Computed values

compound & symmetry & theory & remark & result & experiment \\
\hline
monoclinic Ti$_2$N$_2$ClF & P2$_1$/m & r2SCAN+rVV10 & - & E$_{form}$ -2.19 eV/atom & - \\
triclinic Tl$_2$PS$_3$ & P$\bar{1}$ & HSE & - & calculated minimum direct band gap 2.86 eV & - \\
tetragonal HfPtSi & P4/nmm & r²SCAN & - & calculated energy gap 0.00 eV & - \\
triclinic LiGaMo$_2$O$_8$ & P$\bar{1}$ & r²SCAN & - & total magnetic moment per atom 0.00 Bohr magnetons per atom & - \\
trigonal Ni$_9$H & P$\bar{3}$m1 & r²SCAN & the magnetic order is undecided & largest atomic magnetic moment 0.83 Bohr magnetons; magnetization 0.73 T; absolute DOS spin polarization at E$_F$ 76 %; E(lowest non-FM order) − E(FM) 0.0 meV per magnetic atom & - \\
orthorhombic LuCoO$_3$ & Pnma & r2SCAN+U+rVV10 & - & calculated minimum direct band gap 0.06 eV & - \\
triclinic CaNi$_2$O$_5$ & P$\bar{1}$ & r2SCAN+U & - & D$_{calc}$ 4.44 g cm⁻³ & - \\
NiAuO2 & P63/mmc & r2SCAN+rVV10 & - & E$_{form}$ -0.82 eV/atom & - \\
wurtzite GaP & - & r2SCANh & - & total magnetic moment per atom 0.00 Bohr magnetons per atom & - \\
monoclinic Ru$_4$SbTe$_7$ & Pm & vdW-DF-cx & - & D$_{calc}$ 8.66 g cm⁻³; E$_{hull}$ (compound itself excluded from the hull) 35 meV per atom; electronic density of states at the Fermi level N(E$_F$) 0.34 per eV per atom & - \\
cubic Sc$_2$PdPb & Fm$\bar{3}$m & GGA-PBE & - & E$_{form}$ -0.58 eV/atom & - \\
rhombohedral Ba$_2$CdO$_2$S & R3m & HSE & - & calculated energy gap 3.08 eV & - \\
monoclinic Rb$_2$HgBr$_4$ & P2$_1$/m & HSE & - & calculated minimum direct band gap 3.39 eV & - \\
orthorhombic NaLiMn$_2$Cl$_6$ & Pmn2$_1$ & r²SCAN & - & E$_{form}$ -1.78 eV/atom & - \\
Sr2PI & P63/mmc & HSEsol & - & calculated energy gap 2.29 eV & - \\
cubic ScWCl$_6$ & Fm$\bar{3}$m & r2SCANh & - & E$_{form}$ -1.52 eV/atom & - \\
KLi6IrO6 & R-3m & r²SCAN & - & D$_{calc}$ 4.48 g cm⁻³; E$_{hull}$ (compound itself excluded from the hull) -2 meV per atom; cohesion energy 4.22 eV/atom & - \\
rhombohedral LaInO$_3$ & R3c & r²SCAN & - & calculated energy gap 3.54 eV & - \\
monoclinic KFeS$_2$ & P2$_1$/c & r²SCAN & - & average volume per atom 25.4 A^3/atom & KFeS2 (C2/c): volume = 24.80 Å³/atom (diffraction) \\
tetragonal Gd$_2$PdN$_2$ & I4/mmm & GGA-PBE & - & E$_{form}$ -1.29 eV/atom & - \\
CaFeRhAs2 & I-4m2 & r²SCAN & - & total magnetic moment per atom 0.00 Bohr magnetons per atom & - \\
Hf2TaW2C5 & I4/mmm & r²SCAN & - & average volume per atom 11.3 A^3/atom & - \\
tetragonal CeIr$_2$AlSi & P4/nmm & GGA-PBE & - & largest atomic magnetic moment 0.53 Bohr magnetons; magnetization 0.09 T; absolute DOS spin polarization at E$_F$ 27 %; E(lowest non-FM order) − E(FM) 2 meV per magnetic atom & - \\
tetragonal CaBe$_2$N$_2$ & I4/mcm & HSE & - & calculated minimum direct band gap 3.78 eV; D$_{calc}$ 2.73 g cm⁻³; E$_{hull}$ (compound itself excluded from the hull) -90 meV per atom & - \\